Simulation summary

| compound | space group | system | method | remark | result | observed |
|---|---|---|---|---|---|---|
| Mn4FeRu3Ni4Ga4 | P-43m | +1.5% uniaxial strain along [111], other dimensions held | DFT (PBEsol) | - | net magnetic moment μ 1.0 μB/atom | - |
| WMo3S2Te6 | Imm2 | +0.5% biaxial strain in the (010) plane | MS2 | doubtful | reciprocal of the direction-averaged inverse hole effective mass 1.445 mₑ | - |
| strontium cobalt tungstate | #225 | - | r2SCAN meta-GGA | - | atomic volume 12 Å³/atom | Sr2CoWO6 (P21/c): volume = 12.39 Å³/atom (diffraction) |
| cubic TaHfW$_2$ | Fm$\bar{3}$m | fixed TaNbW$_2$ cell | PET-MAD-S 1.6 (machine-learned potential) | - | G$_{VRH}$ 56.04 GPa; Young's modulus (Voigt–Reuss–Hill average) 153.8 GPa; single-crystal elastic constant C11 252.2 GPa; single-crystal elastic constant C12 175.8 GPa; single-crystal elastic constant C44 72.47 GPa; polycrystalline Poisson's ratio ν (Hill average) 0.373 | - |
| orthorhombic FePtNi$_4$ | Cmmm | (100) plane strained biaxially by +1.5% | r2SCAN meta-GGA | - | net magnetic moment μ 1.1 μB/atom | - |
| Rh | - | +1% uniaxial strain parallel to [110] | MEAM (force field) | - | atomic volume 14 Å³/atom | unstrained Rh (Fm-3m): volume = 13.75 Å³/atom (diffraction) |
| VSn2TaO8 | Immm | - | HSE06 hybrid DFT | - | calculated band gap 2.3 eV | - |
| Rh2O3(II)-type Fe2O3 | Pbcn | - | rigid-ion Morse (force field) | - | atomic volume 9 Å³/atom | Fe2O3 (R-3c): volume = 10.06 Å³/atom (diffraction) |
| trigonal UBi$_2$O$_6$ | P$\bar{3}$m1 | (0001) plane strained biaxially by +0.5% | r2SCAN meta-GGA | - | atomic volume 14 Å³/atom | - |
| hexagonal InBi$_2$ | P6/mmm | - | PBEsol+SOC | doubtful | mean carrier speed at the Fermi energy 9.140 10⁵ m/s | - |
| tetragonal Au$_4$Li$_4$Ge | I4/mmm | - | DFT (PBEsol) | - | near-Fermi-level density of states (DOS, window half-width ≈ 0.2 eV) 0.308 states/eV per atom | - |
| MgZn2Cl6 | C2/m | -0.75% biaxial strain in the (001) plane | vdW-DF-cx | - | electron effective mass m* 0.45 mₑ | - |
| orthorhombic CO$_2$ | Pbcn | at 3 GPa | HSE06+BSE | - | exciton binding energy (lowest direct state) 4.033 eV; RI at 589 nm (incl. excitons) 1.589 | CO2 (solid, Pa-3) at ambient pressure: refractive index = 1.41 (at 589 nm) |
| monoclinic Rb$_2$AsGeH | P2$_1$/m | fixed Rb$_2$AsSnH cell | HSE12 | - | calculated direct band gap 0.626 eV | - |
| Cu2TiTe3 | P21/m | - | rVV10 | - | atomic volume 25 Å³/atom | Cu2TiTe3 (C2/m): volume = 22.98 Å³/atom (diffraction) |
| AuIn2 | Pnma | +1.6% biaxial strain in the (100) plane, other dimensions held | DFT (PBEsol) | - | near-Fermi-level density of states (DOS, window half-width ≈ 0.4 eV) 0.399 states/eV per atom; energy relative to the unstrained structure 4.700 meV atom⁻¹; mean in-plane stress (negative in compression) 2.381 GPa | - |
| rhombohedral MgCrF$_6$ | R$\bar{3}$ | - | PBEsol+SOC | - | calculated band gap 0.0 eV | - |
| ScIrPdB2 | I-4m2 | - | MACE-MPA-0 (machine-learned potential) | - | G$_{VRH}$ 77.29 GPa; Young's modulus (Voigt–Reuss–Hill average) 205.1 GPa; single-crystal elastic constant C11 277.8 GPa; single-crystal elastic constant C12 177.0 GPa; single-crystal elastic constant C13 151.5 GPa; single-crystal elastic constant C33 264.7 GPa | - |
| Au | Fm-3m | - | MVS | - | near-Fermi-level density of states (DOS, window half-width ≈ 0.2 eV) 0.258 states/eV per atom; mean carrier speed at the Fermi energy 14.83 10⁵ m/s | - |
| rhombohedral CdGeCl$_6$ | R$\bar{3}$ | - | HSE06 hybrid DFT | - | single-crystal elastic constant C33 62.95 GPa; single-crystal elastic constant C44 15.87 GPa; polycrystalline Poisson's ratio ν (Hill average) 0.270; longitudinal sound speed in the polycrystalline material 3.624 km/s; isotropic aggregate V$_S$ 2.033 km/s; Debye temperature from elastic wave velocities 234.4 K | - |
| CrFeCo4Al2 | R-3m | - | SevenNet-0 (machine-learned potential) | - | enthalpy of formation -0.4 eV/atom | - |
| hexagonal CsMnBr$_3$ | P6$_3$/mmc | (0001) plane strained biaxially by +2% | BEEF-vdW | not the ground state; doubtful | reciprocal of the direction-averaged inverse hole effective mass 1.602 mₑ | - |
| beta-USi2 | P6/mmm | +2% biaxial strain in the (10-10) plane | r2SCAN meta-GGA | - | near-Fermi-level density of states (DOS, window half-width ≈ 0.2 eV) 0.825 states/eV per atom; mean carrier speed at the Fermi energy 3.260 10⁵ m/s; spin polarisation of the electronic states near the Fermi level 31.24 %; maximum site-projected spin moment 2.189 μ_B; energy relative to the unstrained structure -12.47 meV atom⁻¹; mean in-plane stress (negative in compression) 2.121 GPa | - |
| orthorhombic YNiAg | Pmma | - | MACE-MPA-0 (machine-learned potential) | - | atomic volume 21 Å³/atom | - |
| triclinic KGaBr$_6$ | P1 | -3% [001] uniaxial strain, lateral dimensions fixed | r2SCAN meta-GGA | doubtful | reciprocal of the direction-averaged inverse hole effective mass 2.465 mₑ | - |
| CS2 | P-3m1 | - | DFT-LDA | - | near-Fermi-level density of states (DOS, window half-width ≈ 0.2 eV) 0.371 states/eV per atom; mean carrier speed at the Fermi energy 7.325 10⁵ m/s; relative energy E$_{rel}$ (reference: Cmce structure) 864.0 meV atom⁻¹ | - |
| rhombohedral WRu$_4$NiAl$_2$ | R$\bar{3}$m | (10$\bar{1}$0) plane strained biaxially by +2.4% | r2SCAN meta-GGA | - | atomic volume 14 Å³/atom | - |
| tetragonal AlB$_4$N$_5$ | I$\bar{4}$m2 | (100) plane strained biaxially by -1% | DFT-LDA | - | reciprocal of the direction-averaged inverse hole effective mass 0.973 mₑ | - |
| rhombohedral WSiC$_2$ | R3m | +0.8% uniaxial strain parallel to [1$\bar{1}$00] | DFT (PBEsol) | - | calculated band gap 0.0 eV | - |
| rhombohedral As$_4$Te$_2$S | R$\bar{3}$m | - | r²SCAN+D3(BJ) | - | enthalpy of formation 0.0 eV/atom | - |
| monoclinic Hf$_2$Ti$_2$SnS$_{10}$ | C2/m | (100) plane strained biaxially by +0.8% | HSE06+D3(BJ) | - | calculated direct band gap 1.531 eV | - |
| monoclinic ordered Zn$_{0.375}$Hg$_{0.625}$S | Pm | - | mBJ | - | calculated band gap 1.4 eV | - |